First-principles data

When the (010) facet of Cu2Ti (Cmcm, No. 63) (film thickness 4.5 Å) is calculated with PBEsol, the calculated bandgap energy is 0.00 eV. When the (010) surface of Hf2NiSi2 (C2/m) (7.7 Å film) is calculated with r2SCAN+rVV10, the workfunction is 4.40 eV. When the (10-10) surface of ScHf2N3 (P-3m1) (5.5 Å film) is calculated with r2SCAN, the mean density of states in a window of roughly ±0.2 eV centred on EF is 0.343 states/eV per atom. We ran r2SCAN on the (010) facet of Hg2CdTe3 (Cc, No. 9) (film thickness 20.7 Å) and found that its ionization energy is 5.13 eV. We ran TM on a silicon-for-titanium substitution (SiTi) in δ′-dititanium nitride (dopant: Si, 5%) and found that its mean density of states in a window of roughly ±0.4 eV centred on EF is 0.488 states/eV per atom. When the (100) facet of SnHgCs2Te4 (I-42m, No. 121) (film thickness 13.5 Å) is calculated with LDA (remark: doubtful: it includes the strain energy of another functional's geometry), the surface energy σ is 0.26 J/m². When Hg2Cd2SeTe3 (P-4m2, No. 115) is calculated with r2SCAN+D4+SOC, the formation energy is -0.41 eV per atom. When an iron-for-cobalt substitution (FeCo) in Al5CoSc (P4/mmm, No. 123) (on 1 of 4 sublattice sites) is calculated with LDA (remark: doubtful: it includes the strain energy of another functional's geometry), the energy of substitution is 0.50 eV. When the (100) surface of Ba2Mg6In (C2/m) (15.9 Å film) is calculated with HISS, the calculated bandgap energy is 0.00 eV. When the (110) facet of Mn3Nb2Ti (P4/mmm, No. 123) (film thickness 8.5 Å) is calculated with PBEsol, the workfunction is 4.63 eV. We ran PBEsol on a magnesium-for-tungsten substitution (MgW) in WBa2O5 (Pnma, No. 62) (on 1 of 4 sublattice sites) and found that its calculated largest gap near EF is 1.623 eV and its calculated energy gap between occupied and unoccupied states is 0.000 eV. In the lab, undoped WBa2O5 (Pnma) shows a band gap of 3.9 eV (powder, UV-vis diffuse reflectance). We ran PBEsol on the (10-11) facet of Zr3O2 (R-3c, No. 167) (film thickness 9.2 Å) and found that its mean density of states in a window of roughly ±0.2 eV centred on EF is 0.589 states/eV per atom. We ran HSE06 on the (010) facet of Sc5GeS5 (C2/m, No. 12) (film thickness 7.8 Å) and found that its calculated bandgap energy is 0.00 eV. We ran SCAN+rVV10 on In6NP4As (R3, No. 146) and found that its calculated bandgap energy is 0.00 eV. When NbTa3C5 (Cm, No. 8) is calculated with PET-OMat-S (machine-learned potential), the arithmetic mean of the Voigt and Reuss shear moduli is 157.7 GPa, the Hill-averaged Young's modulus is 390.5 GPa, the maximum phonon frequency at Γ (simulation cell) is 686.3 cm-1, the mixing enthalpy with respect to I4/m Ta4C5 and I4/m Nb4C5 is 0.955 meV/atom, the ν (Hill average) is 0.238 and the isotropic aggregate VP is 6.591 km/s. We ran PBEsol on the (110) facet of AlZnCuPd (P4mm, No. 99) (film thickness 12.9 Å) and found that its workfunction is 4.79 eV. When CsFeI4 (caesium tetraiodoferrate(III)) (P21/c, No. 14) is calculated with PBEsol+U (remark: not the ground state), the maximum local spin moment is 3.857 μ_B. We ran r2SCAN on a neutral bismuth antisite on the selenium site (BiSe) (next to 6 Ba) in Bi2Ba2Se5 (P-3m1, No. 164) (36-atom supercell, elemental reference states) (remark: doubtful: it includes the strain energy of another functional's geometry) and found that its formation energy is 4.00 eV. When a tin-for-indium substitution (SnIn) in In2CuLiSe4 (I-42m, No. 121) (on 1 of 8 sublattice sites) is calculated with r2SCAN, the unit cell dimension a is 5.909 Å, the c is 11.70 Å, the ⟨d⟩ from the doped site to its 4 NNs is 2.709 Å and the ΔV_atom/V_atom is 0.996 %. When an oxygen-for-nitrogen substitution (ON) (site 3 of 8) in Al4InSc3N8 (Pm, No. 6) (dopant: O, 4.17%) is calculated with PBEsol, the calculated largest gap near EF is 2.070 eV and the calculated energy gap between occupied and unoccupied states is 0.000 eV. We ran HSE06 on AgLi2AsS4 (I-42m, No. 121) and found that its average electron effective mass is 0.65 m_0. We ran r2SCAN on W4MoO12 (I4/mmm) and found that its unit cell dimension a is 7.572 Å and its c is 7.250 Å. When the (110) facet of Ba2V2O7 (barium divanadate) (C2/m, No. 12) (film thickness 6.2 Å) is calculated with r2SCAN+rVV10 (remark: doubtful: the cells may differ in a second way, such as a distortion that only some of them made, so their differences needn't come from the stated change), the surface energy σ is 0.60 J/m². We ran r2SCAN on the (11-20) facet of SnPbK2As2 (P3m1, No. 156) (film thickness 8.4 Å) and found that its electron affinity χ is 2.65 eV. We ran PBEsol on the (110) facet of Al2Ag2Sr (P4/nmm, No. 129) (film thickness 8.8 Å) and found that its workfunction is 3.71 eV. We ran PET-MAD-S 1.6 (machine-learned potential) on an indium-for-gallium substitution (InGa) (9-fold site) in Ga6NiCa (P4/mmm, No. 123) (on 1 of 24 sublattice sites) and found that its energy of substitution is 0.40 eV. When a neutral oxygen vacancy (VO) in CrK2OF5 (C2/c, No. 15) (36-atom host supercell) is calculated with HSE06 (remark: doubtful), the calculated largest gap near EF is 2.391 eV. When a neutral Cd vacancy in Ti2CdC (P63/mmc) (32-atom cell) is calculated with SOGGA, the mean density of states in a window of roughly ±0.4 eV centred on EF is 0.700 states/eV per atom. We ran HSE06 on a neutral carbon vacancy (VC) (site 1 of 2) in AlZr6C4 (P21/m, No. 11) (44-atom host supercell) and found that its mean density of states in a window of roughly ±0.4 eV centred on EF is 0.302 states/eV per atom. We ran OFR2 on a cadmium-for-gold substitution (CdAu) (next to 5 Au and 6 Cu) in Cu5Au6 (Immm, No. 71) (on 1 of 18 sublattice sites) and found that its mean density of states in a window of roughly ±0.4 eV centred on EF is 0.298 states/eV per atom. When NiPo (nickel polonide) (P63/mmc, No. 194) is calculated with HSE06, the mean density of states in a window of roughly ±0.4 eV centred on EF is 0.431 states/eV per atom. When the (010) surface of Sc3Cu (Pnma) (8.7 Å film) is calculated with r2SCAN, the workfunction is 3.23 eV.